Calculations on a N dopant on an O site (NO) in CmO₂ (Fm3̄m) (on 1 of 16 sublattice sites) with PBEsol (remark: doubtful) yield an electronic density of states near the Fermi level (within about 0.4 eV) of 0.608 states/eV per atom and a spin polarization near EF of 100 %. With PBEsol, we obtain for a Si dopant on a Sn site (SiSn) in NpIrSn (P6̄2m) (on 1 of 9 sublattice sites) a substitution energy E_sub of -0.5 eV. Calculations on Rh₂NiInB (P4/mmm) with r²SCAN (remark: doubtful: the average over energy may be far from the value at the Fermi level itself, and can even change the other way) yield an electronic density of states near the Fermi level (within about 0.4 eV) of 0.355 states/eV per atom. With PET-OMat-S (machine-learned potential), we obtain for A15 Nb₃Ge (Pm3̄n) a B0 of 161 GPa. With LDA, we obtain for a Sb dopant on a Te site (SbTe) (next to 3 Cd and 1 Zn) in Cd₅ZnTe₆ (I222) (on 1 of 12 sublattice sites) (remark: doubtful: it includes the strain energy of another functional's geometry) a substitution energy E_sub of 1.2 eV. With PBEsol, we obtain for a neutral S vacancy in HgIn2S4 (Fd-3m) (28-atom cell, from the pure elements) a formation enthalpy of 1.6 eV. Calculations on ordered CdSe₀.₈Te₀.₂ (I4̄) with LDA yield a computed width of the largest electronic gap close to EF of 0.286 eV and a computed HOMO-LUMO gap of 0.286 eV. As measured, CdSe0.8Te0.2 (alloy, P63mc) has a band gap of 1.56 eV (film, optical absorption). Calculations on ScTiNi₄Al₂ (P4/mmm) with BEEF-vdW yield an electronic density of states near the Fermi level (within about 0.4 eV) of 0.686 states/eV per atom. With HSE06, we obtain for Nb₃N (Pnma) an electronic density of states near the Fermi level (within about 0.4 eV) of 0.340 states/eV per atom. With PET-OMat-S (machine-learned potential), we obtain for ZrIrPdAl (F4̄3m) a B0 of 172 GPa. With HSE06, we obtain for the (110) surface of Ag4Cu (Pmmm) (6.8 Å film) a computed VBM–CBM gap of 0.0 eV. Calculations on a neutral Bi monovacancy (VBi) in LaBiTe (Pnma) (24-atom supercell, elemental reference states) with rVV10 (remark: doubtful: it includes the strain energy of another functional's geometry) yield a formation enthalpy of 1.2 eV. Calculations on Hf7TiMo6 (Pm) with HSE06 yield an electronic density of states near the Fermi level (within about 0.4 eV) of 0.842 states/eV per atom. With PBEsol, we obtain for Ho₂Fe₆BC₃ (P6̄m2) a density ρ of 9.844 g/cm^3, an average nearest-neighbor distance ⟨dNN⟩ of 2.102 Å, an a of 5.027 Å, a unit-cell edge length c of 5.487 Å, a mean bond length at the B site for 6-fold coordination of 2.035 Å and a mean bond length at the C site for 6-fold coordination of 1.984 Å. With r²SCAN, we obtain for ordered Rb₀.₅Li₀.₅HBr₂ (I222) an isotropic shear modulus μ (Hill approximation) of 5.84 GPa, a Young's modulus (Voigt–Reuss–Hill average) of 15.13 GPa, a highest zone-center phonon frequency of the computed cell of 909.8 cm⁻¹, a νH of 0.296, a polycrystalline longitudinal sound velocity of 2.533 km s⁻¹ and a polycrystalline transverse sound velocity of 1.363 km s⁻¹. Calculations on a neutral Al monovacancy (VAl) in Hf₂Cr₃Al (R3̄m) (24 atoms/cell) with SCAN yield an electronic density of states near the Fermi level (within about 0.4 eV) of 1.168 states/eV per atom. Calculations on CaAuZn₃ (I4mm) with r²SCAN yield a formation enthalpy of -0.4 eV atom⁻¹. With r²SCAN, we obtain for the (110) surface of RuPt (P4/mmm) (7.6 Å slab) a surface energy of 2.6 J/m^2. Calculations on the (101̄1) surface of hexagonal GeO₂ (13.8 Å slab) with HISS yield an electron affinity of 6.4 eV. With HSE06, we obtain for WSnS2Se2 (Cm) a computed VBM–CBM gap of 0.0 eV. Calculations on the (010) surface of ordered Cd₀.₈Hg₀.₂S₀.₆Se₀.₄ (R3m) (8.4 Å slab) with PET-MAD-S 1.6 (machine-learned potential) yield a surface energy of 0.4 J/m^2. Calculations on a slab model of the (110) surface of Pd₂AuZn (roughly 9 angstroms thick) with r²SCAN yield an electronic density of states near the Fermi level (within about 0.2 eV) of 0.241 states/eV per atom. Calculations on Nb₆FeRu (Pm3̄) with r²SCAN yield an a of 5.098 Å, a density ρ of 8.954 g/cm^3, an average nearest-neighbor distance ⟨dNN⟩ of 2.611 Å and a mean bond length at the Ru site for 12-fold coordination of 2.854 Å. With r²SCAN, we obtain for a neutral Pt monovacancy (VPt) in Rh₃Pt (P6₃/mmc) (24 atoms/cell) a mean radial displacement of the defect's first coordination shell (positive outward) of -0.066 Å and a maximum host-atom displacement of 0.069 Å. Calculations on a neutral Zn monovacancy (VZn) (site 1 of 4) in ordered Zr₀.₂₅Ti₀.₇₅Zn₂ (P3m1) (36-atom supercell, elemental reference states) with SOGGA11 (remark: doubtful: it includes the strain energy of another functional's geometry) yield a formation enthalpy of 1.1 eV. With PBEsol, we obtain for the (010) surface of LaY₅As₆ (C2/m) (6.2 Å slab) a work function of 3.8 eV. Calculations on a Mo dopant on a Nb site (MoNb) (next to 2 Au and 12 Nb) in Nb₃Au₂ (I4/mmm) (on 1 of 15 sublattice sites) with MS2 (remark: doubtful: it includes the strain energy of another functional's geometry) yield a substitution energy E_sub of 0.0 eV. With PET-MAD-S 1.6 (machine-learned potential), we obtain for ScRuIn (P6̄2m) a cell volume per atom of 19 Å3/atom. Calculations on the (001) surface of SrGeN₂ (P2₁/c) (10.5 Å slab) with PBEsol yield an IP of 3.3 eV. Calculations on the (110) surface of TaPt₂ (Immm) (11.4 Å slab) with vdW-DF-cx (remark: doubtful: it includes the strain energy of another functional's geometry) yield a surface energy of 2.5 J/m^2. Calculations on ordered Zr₀.₆₂₅Ti₀.₃₇₅N (P4/mmm) with SevenNet-0 (machine-learned potential) yield a B0 of 282 GPa. Calculations on a neutral Ti monovacancy (VTi) (site 1 of 2) in Ti₃SiO₈ (P2/m) (48-atom supercell, elemental reference states) with HSE06 (remark: doubtful: it includes the strain energy of another functional's geometry) yield a formation enthalpy of 16.0 eV.